First-principles data

r2SCAN predicts that a neutral Fe vacancy in LiFePb2O6 (space group R3) (40-atom cell) (remark: doubtful: the cells may be in different spin or electronic states, so their differences needn't come from the stated change) has a D(E) averaged from about 0.4 eV below to about 0.4 eV above E_F of 0.090 states/eV per atom, a spin polarisation of the electronic states near the Fermi level of -93.27 %, a cell spin magnetic moment of 6.008 μ_B and a largest on-site spin moment of 1.666 μ_B.
PBEsol predicts that Ba4Sn11Ge (space group #44) has a bulk elastic modulus of 42 GPa.
PBEsol gives neutral Cu in an interstitial position in orthorhombic perovskite BaPbO3 (relative to the pure elements, supercell of 30 atoms) a defect formation energy of 1.52 eV.
HSE06 gives a neutral Ni-on-Zn antisite defect (site 3 of 3) in Ni4AuZn3 (space group #51) (relative to the pure elements, supercell of 32 atoms) (remark: doubtful: it includes the strain energy of another functional's geometry) a defect formation energy of 1.05 eV.
r2SCAN gives the (10-10) surface of Sc2HfZn6 (space group P6/mmm) (6.4 Å film) a D(E) averaged from about 0.2 eV below to about 0.2 eV above E_F of 0.982 states/eV per atom.
r2SCAN+D4+SOC gives a (001) slab of CsAuTe (space group #51) (7.3 Å thick) (remark: doubtful: it includes the strain energy of another functional's geometry) a surface energy σ of 0.14 J/m2.
PET-OMAD-S (machine-learned potential) predicts that Cd substituting for Al (5-fold site) in Ba2MgAl3Ge4 (space group C222) (1 in 9) has a substitutional energy of 0.07 eV.
In the lab, bulk AgMnO2 (C2/m) shows a band gap of 1.43 eV (powder, indirect optical transition). PBEsol+DMFT gives a (010) slab of AgMnO2 (space group #12) (8.6 Å thick) (remark: not the ground state) a computed band-gap energy of 1.31 eV.
PBEsol+SOC predicts that SrMg4Zn (space group #51) has a D(E) averaged from about 0.4 eV below to about 0.4 eV above E_F of 0.503 states/eV per atom.
HSE12s gives a freestanding sheet of NbMo3S8 (space group #8) (1L) a D(E) averaged from about 0.2 eV below to about 0.2 eV above E_F of 0.197 states/eV per atom.
mBEEF gives BeZn4S5 (space group I-4m2) a harmonic mean of the directional hole effective masses of 0.475 m_e.
PBEsol gives Ge substituting for Mn in L21 MnCo2Si (site fraction 1/8) a substitutional energy of 0.55 eV.
MS-PBEl gives CeAl2Ge2 (space group #164) a D(E) averaged from about 0.2 eV below to about 0.2 eV above E_F of 0.982 states/eV per atom, a spin polarisation of the electronic states near the Fermi level of 67.41 % and a largest on-site spin moment of 0.904 μ_B.
HSE06 predicts that Ir3Ni (space group #47) (remark: doubtful: it includes the strain energy of another functional's geometry) has a formation energy of 0.08 eV atom⁻¹.
r2SCAN predicts that Ti6V7 (space group R-3m) has a lattice constant a of 4.921 Å and a unit-cell parameter c of 28.12 Å.
HSE12 predicts that Ti5O (space group #15) has a D(E) averaged from about 0.4 eV below to about 0.4 eV above E_F of 0.408 states/eV per atom.
MACE-MPA-0 (machine-learned potential) predicts that neutral C in an interstitial position in WPtAl (space group #119) (relative to the pure elements, supercell of 24 atoms) has a defect formation energy of 0.67 eV.
MS-B86bl predicts that Y3SeS2 (space group P-3m1) has a D(E) averaged from about 0.4 eV below to about 0.4 eV above E_F of 0.469 states/eV per atom.
rMS-RPBEl predicts that SnGe7S2Se4Te2 (space group #107) (remark: doubtful: it includes the strain energy of another functional's geometry) has a formation energy of -0.09 eV atom⁻¹.
In the lab, MnTe (P63mc) shows a work function of 4.2 eV (film, UPS). optB86b-vdW predicts that a (11-20) slab of wurtzite MnTe (6.6 Å thick) (remark: not the ground state) has a work function φ of 4.86 eV.
r2SCAN gives a neutral Ni-on-Rh antisite defect in Nb6RhNi (space group #200) (32-atom supercell) an average outward relaxation of the first-neighbor shell around the defect of -0.021 Å and a maximum change in position of a host atom of 0.023 Å.
rSCAN gives Rh substituting for Al in gahnite (ZnAl2O4) (site fraction 1/8) (remark: doubtful: it includes the strain energy of another functional's geometry) a substitutional energy of 6.21 eV.
r2SCAN gives NdRh2P2 (space group #129) a computed band-gap energy of 0.00 eV.
When SrTiP2O8 (C2/c) is measured, a = 16.462, b = 5.172, c = 8.119 Å (single crystal, single-crystal X-ray diffraction, on the paper's own axes). r2SCAN gives SrTiP2O8 (space group #15) a lattice constant a of 16.50 Å, a lattice constant b of 5.186 Å, a unit-cell parameter c of 8.153 Å and an interaxial angle β in the conventional cell of 116.7 deg.